Calculated properties

Q: What does MACE-MPA-0+D3(BJ) (machine-learned potential) give for copper(II) metasilicate (CuSiO3) (Ibam)?
A: The V/N is 11.5 Å3/atom.
When CuSiO3 (R-3) is measured, the volume is 15.50 Å³/atom (diffraction).

Task: estimate the MACE-MPA-0 (machine-learned potential) result for zinc-blende gallium monoarsenide (F-43m) (+2% biaxial strain in the (110) plane).
Answer: V/N 24.3 Å3/atom
When unstrained GaAs (F-43m) is measured, the volume is 22.59 Å³/atom (diffraction).

Task: estimate the DFT-PBE result for KCdSb (P4/nmm).
Answer: V/N 32.8 Å3/atom

Task: estimate the DFT-PBE result for Si2CN4 (Aea2).
Answer: V/N 13.5 Å3/atom

Q: What does DFT-PBE give for ordered Ga0.875Al0.125P0.375As0.625 (Cm)?
A: The V/N is 22.6 Å3/atom.

Q: What does r²SCAN+D3(BJ)-ATM give for ordered In0.25Ga0.75N (Pm)?
A: The V/N is 12.3 Å3/atom.

Task: estimate the DFT-PBE result for Sr2TiTaO6 (P4/mmm) (-3% uniaxial strain along [100]).
Answer: V/N 12.7 Å3/atom

Task: estimate the DFT-PBE result for alpha-elemental bismuth.
Answer: V/N 36.8 Å3/atom
Experiment gives it a volume of 35.38 Å³/atom (diffraction).